First-principles data

| crystal | space group | system | theory | result | observed |
|---|---|---|---|---|---|
| LiOsO3 | R-3c | +1.5% biaxial strain in the (0001) plane, other dimensions held | PBE | calculated band gap 0.0 eV | - |
| tetragonal LiCoPO₄ | I4̄ | - | PBE | largest local magnetic moment (spin contribution) 2.701 μ_B | LiCoPO4 (Pnma): ordered moment = 3.54 μB (for Co, at a low temperature, by neutron diffraction, on a single crystal) |